crystal; space group; system; method; remark; result; observed
Ti3C2Ge MAX phase; -; Zr at the Ti position (3-fold site), 16.7% Zr; PBE; -; D(E) averaged from about 0.4 eV below to about 0.4 eV above E_F 0.307 states/eV per atom; -
D03 Fe3Al; -; -; LDA; -; "D(E) averaged from about 0.4 eV below to about 0.4 eV above E_F 1.116 states/eV per atom; spin polarization P close to the Fermi level -4.66 %; max. atomic spin moment m_s 2.217 μB"; ordered moment 2.14 μB (ordered bcc, for Fe, Fe site with eight Fe neighbours)
TaW2Mo2N5; P3m1; neutral Mo vacancy (site 1 of 2), 40-atom cell; r2SCAN+SOC; -; D(E) averaged from about 0.4 eV below to about 0.4 eV above E_F 0.418 states/eV per atom; -
hexagonal Rh-Al compound Rh2Al5; P63/mmc; neutral Al-site vacancy (next to 8 Al and 4 Rh), 28-atom cell; PBEsol; -; D(E) averaged from about 0.4 eV below to about 0.4 eV above E_F 0.310 states/eV per atom; -
orthorhombic Mg2LuB6 (magnesium lutetium boride); Cmmm; -; revPBE; -; D(E) averaged from about 0.4 eV below to about 0.4 eV above E_F 0.189 states/eV per atom; -
Pb4Sb; P-1; -; PBEsol; -; D(E) averaged from about 0.4 eV below to about 0.4 eV above E_F 0.564 states/eV per atom; -
orthorhombic Ir-Ru compound Ir3Ru; Imm2; -; PBE; -; D(E) averaged from about 0.4 eV below to about 0.4 eV above E_F 1.045 states/eV per atom; -
TiNbCo4; F-43m; neutral Co-on-Ti antisite, 24-atom cell; PBEsol; -; D(E) averaged from about 0.4 eV below to about 0.4 eV above E_F 1.430 states/eV per atom; -
CuAlTe2; P-3m1; -; PBE+D3(BJ); -; D(E) averaged from about 0.4 eV below to about 0.4 eV above E_F 0.288 states/eV per atom; -
rhombohedral ReO3 (rhenium oxide); R-3m; -; PBEsol; -; D(E) averaged from about 0.4 eV below to about 0.4 eV above E_F 0.208 states/eV per atom; -
CrSi2-type TaGe2; -; -; PBE; -; D(E) averaged from about 0.4 eV below to about 0.4 eV above E_F 0.325 states/eV per atom; -
hexagonal WN (tungsten nitride); P63mc; (10-10) surface plane, 7.6 Å film; r2SCAN; -; D(E) averaged from about 0.4 eV below to about 0.4 eV above E_F 0.542 states/eV per atom; -
Cr2MoWN4; P2/m; -; r2SCAN; -; "D(E) averaged from about 0.4 eV below to about 0.4 eV above E_F 0.630 states/eV per atom; ΔH_mix relative to CrMoN2 (P-3m1) and CrWN2 (P-3m1) -2.579 meV/atom"; -
tetragonal Co3S4 (cobalt sulfide); I41/amd; -; PBEsol; -; D(E) averaged from about 0.4 eV below to about 0.4 eV above E_F 0.594 states/eV per atom; -
trigonal BiVC2 (bismuth vanadium carbide); P3m1; Zr at the vanadium position (5-fold site), 12.5% Zr; PBE+D3(BJ); -; D(E) averaged from about 0.4 eV below to about 0.4 eV above E_F 0.458 states/eV per atom; -
PtCuAl4; Cmme; -; PBE; -; D(E) averaged from about 0.4 eV below to about 0.4 eV above E_F 0.391 states/eV per atom; -
YNiC2; Amm2; Pt substituting for Ni, 1 in 8; PBEsol; -; D(E) averaged from about 0.4 eV below to about 0.4 eV above E_F 0.309 states/eV per atom; -
Zr10Sn7; P-31m; In substituting for Sn (6-fold site), 1 in 14; PBEsol; -; D(E) averaged from about 0.4 eV below to about 0.4 eV above E_F 0.701 states/eV per atom; -
Fe2GeO4; Fd-3m; -; r2SCAN; -; "D(E) averaged from about 0.4 eV below to about 0.4 eV above E_F 0.381 states/eV per atom; spin polarization P close to the Fermi level -98.49 %; max. atomic spin moment m_s 3.632 μB"; ordered moment 4.05 μB (for Fe, the largest amplitude of a modulated moment, at 1.8 K, by neutron diffraction, on a powder)
monoclinic TaWSi4 (tantalum tungsten silicide); C2/m; neutral Si-site vacancy (next to 5 Si, 2 Ta and 3 W), 36-atom cell; PBEsol; -; D(E) averaged from about 0.4 eV below to about 0.4 eV above E_F 0.322 states/eV per atom; -
monoclinic LaScTiBiO6; Pm; -; r2SCAN; doubtful; D(E) averaged from about 0.4 eV below to about 0.4 eV above E_F 0.038 states/eV per atom; -
monoclinic Tl2Al2P2SbAs; Pm; -; PBEsol+D3(BJ); -; D(E) averaged from about 0.4 eV below to about 0.4 eV above E_F 0.135 states/eV per atom; -
corundum V2O3; R-3c; -; LDA; -; "D(E) averaged from about 0.4 eV below to about 0.4 eV above E_F 0.620 states/eV per atom; spin polarization P close to the Fermi level 8.53 %; max. atomic spin moment m_s 0.870 μB"; ordered moment 1.2 μB (for V)
A15 Nb3Ir; -; neutral Ir-site vacancy, 32-atom cell; PBEsol; -; D(E) averaged from about 0.4 eV below to about 0.4 eV above E_F 0.863 states/eV per atom; -
Mo2CuNiAl8; P4/mmm; -; LDA; -; D(E) averaged from about 0.4 eV below to about 0.4 eV above E_F 0.185 states/eV per atom; -
trigonal NbSiC2; P3m1; -; optB88-vdW; -; D(E) averaged from about 0.4 eV below to about 0.4 eV above E_F 0.383 states/eV per atom; -
tetragonal Hf-Cr-Fe compound HfCrFe2; P4/mmm; Zr at the Hf position, 12.5% Zr; PBEsol; -; D(E) averaged from about 0.4 eV below to about 0.4 eV above E_F 1.226 states/eV per atom; -
CuPt-ordered Ga2AsSb; -; Sn at the Sb position, 1 in 7; PBE; -; D(E) averaged from about 0.4 eV below to about 0.4 eV above E_F 0.124 states/eV per atom; -
C49 HfSi2; Cmcm; neutral Si-site vacancy (next to 4 Hf and 4 Si), 30-atom cell; optB86b-vdW; -; D(E) averaged from about 0.4 eV below to about 0.4 eV above E_F 0.256 states/eV per atom; -
trigonal In2GaTe2Se; P3m1; -; optB88-vdW; -; D(E) averaged from about 0.4 eV below to about 0.4 eV above E_F 0.414 states/eV per atom; -
ThCr2Si2-type BaCo2As2; -; -; PBE; -; "D(E) averaged from about 0.4 eV below to about 0.4 eV above E_F 0.779 states/eV per atom; spin polarization P close to the Fermi level 17.31 %; max. atomic spin moment m_s 0.488 μB"; -
orthorhombic NbPt2Si3 (niobium platinum silicide); Pmc21; As at the Si position (next to 1 Nb, 5 Pt and 2 Si), 1 in 12; PBE; -; D(E) averaged from about 0.4 eV below to about 0.4 eV above E_F 0.284 states/eV per atom; -